DFT results

Within PBE, AlSc₂N₃ in I4/mmm is found to have a volume per atom of 11 A^3/atom.
Al₈C₃Si₃ in Cm was studied in PET-MAD-S 1.6 (machine-learned potential), where its volume per atom equals 16 A^3/atom.
Ga_C in CaZnC₂O₆ in R3̄ (1 in 8) was studied in PBEsol, where its energy of substitution equals 2.8 eV.
Cl_O (next to 1 Al and 3 Ga) in ordered AlIn₀.₅Ga₀.₅O₃ in P3̄m1 (16.7% Cl) was studied in HSEsol (remark: doubtful), where its net magnetic moment of the simulation cell (spin only) equals 0.439 Bohr magnetons and its highest spin moment of any atom equals 0.208 Bohr magnetons.
Cd2Zn4S3Se3 in Cm was studied in r2SCAN, where its Se–neighbour distance averaged over the 4 closest atoms equals 2.520 Å.
Neutral Hᵢ in TiNbSiGe in Cm (32-atom cell, from the pure elements) was studied in r2SCAN, where its formation enthalpy equals 0.8 eV.
Within SevenNet-l3i5 (machine-learned potential), the Hf₂TiC₃(010) surface in Immm (4.5 Å film) is found to have a surface energy of 1.7 J/m².
the hcp Co(0001) surface (7.9 Å film) was studied in LDA, where its work function equals 4.3 eV. Experimentally, it has a work function of 5.2 eV (single crystal, (0001) face, angle-resolved photoemission).
HFeSe2 in Pnnm was studied in LDA, where its calculated bandgap energy equals 0.0 eV.
Neutral V_N (site 2 of 4) in ordered W₀.₅Mo₀.₅N in P3m1 (32-atom cell, from the pure elements) was studied in PET-OMat-S (machine-learned potential), where its formation enthalpy equals 1.1 eV.
Within PBE+D3(BJ), a freestanding sheet of Ga₃SeS₂ in C2/m (1 layer) is found to have a VBM depth below vacuum of 6.1 eV.
Zn_Tl (10-fold site) in TlSe-type TlS (1 in 16) was studied in r2SCAN, where its a-axis length equals 7.799 Å, its cell parameter along the c axis equals 6.877 Å, its doped-site bond distance d_avg, averaged over the 10 nearest neighbours equals 3.292 Å and its relative change in mean atomic volume equals -2.295 %.
Within vdW-DF-cx, the PdNi₅(001) surface in P2/m (12.2 Å film) (remark: doubtful: it includes the strain energy of another functional's geometry) is found to have a surface energy of 2.8 J/m².
Within vdW-DF-cx, TiNbB₄ in P3̄m1 is found to have a N(E) within ~0.4 eV of EF of 0.259 states/eV per atom.
The (100) surface of Ni6SiSe2 in I4mm (3.5 Å film) was studied in PBE, where its work function equals 4.4 eV.
Within PBEsol, a film with its surfaces parallel to the (111) planes of Au (about 9 Å thick) (remark: doubtful) is found to have a N(E) within ~0.2 eV of EF of 0.397 states/eV per atom.
Within r2SCAN, LaAgO₂ in P6₃/mmc is found to have a calculated bandgap energy of 3.2 eV.
the chalcopyrite CuGaSe₂(110) surface in I4̄2d (7.9 Å film) was studied in PBEsol, where its EA equals 4.1 eV. When CuGaSe2 (I-42d) is measured, the electron affinity is 4 eV.
Within PBEsol, the Ni₂InSb(010) surface in Pmn2₁ (12.2 Å film) is found to have a work function of 4.2 eV.
Within r2SCAN+D3(BJ), 1T-SnSSe is found to have a calculated bandgap energy of 1.0 eV. When SnSSe (alloy, P-3m1) is measured, the band gap is 1.59 eV (nanostructure, diffuse reflectance).
Within r2SCAN, neutral V_N in willemite-II Si₃N₄ (28-atom cell) is found to have a calculated largest Eg near the Fermi energy of 2.061 eV and a calculated highest occupied to lowest unoccupied eigenvalue gap of 0.000 eV. In the lab, undoped Si3N4 (amorphous) shows a band gap of 5.0 eV (approximate value).
CoNiSi₂ in Pmn2₁ was studied in LDA, where its N(E) within ~0.2 eV of EF equals 0.322 states/eV per atom.
Within PBE, the Ba₂LaNbO₆(010) surface in C2/m (9.2 Å film) is found to have a VBM depth below vacuum of 5.0 eV.
Within PBE, InSc₃Al₂N₆ in Cm (remark: doubtful) is found to have a hole effective mass (harmonic mean over directions) of 4.439 m_e.
Within PBE, the Pt₂Rh(0001) surface in P3̄m1 (6.8 Å film) is found to have a mean NN distance of 2.742 Å, a film thickness measured between the outermost atomic centers of 4.447 Å and a smallest interatomic separation of 2.742 Å.
Within PET-OMat-S (machine-learned potential), ordered Zr₀.₂₅Ti₀.₇₅B₂ in P6/mmm is found to have an elastic stiffness coefficient c44 of 241.1 GPa, a maximum phonon frequency at Γ (simulation cell) of 888.9 cm^-1, an isotropic Poisson ratio (VRH) of 0.136, a vL (polycrystal) of 10.60 km s⁻¹, a S-wave velocity of the polycrystalline material of 6.881 km s⁻¹ and a Debye characteristic temperature from elastic data of 1079 K.
ordered ScTa₀.₅Nb₀.₅O₄ in P2 was studied in PBE, where its polycrystalline shear modulus in the Voigt-Reuss-Hill approximation equals 67.84 GPa, its modulus of elasticity (Hill average) equals 179.8 GPa, its isotropic Poisson ratio (VRH) equals 0.325, its vL (polycrystal) equals 6.771 km s⁻¹, its S-wave velocity of the polycrystalline material equals 3.445 km s⁻¹ and its Debye characteristic temperature from elastic data equals 503.4 K.
Within r2SCAN, ordered Sn₀.₅Si₀.₅O₂ in P2₁2₁2 is found to have a heat of formation of -2.2 eV atom⁻¹.
Within LAK, Hf₃CN₂ in P2₁/m is found to have a N(E) within ~0.4 eV of EF of 0.240 states/eV per atom.
Within HSE06@PBE, the (11-20) surface of GaAl2P3 in P3m1 (7.7 Å film) is found to have a VBM depth below vacuum of 6.1 eV.
Within PBEsol, the (110) surface of Sc3InN4 in P4/mmm (6.8 Å film) is found to have an EA of 2.8 eV.
Within PBEsol, the ordered Mg₀.₅Zn₀.₅Se(101̄0) surface in R3̄m (4.4 Å film) is found to have a surface energy of 0.4 J/m².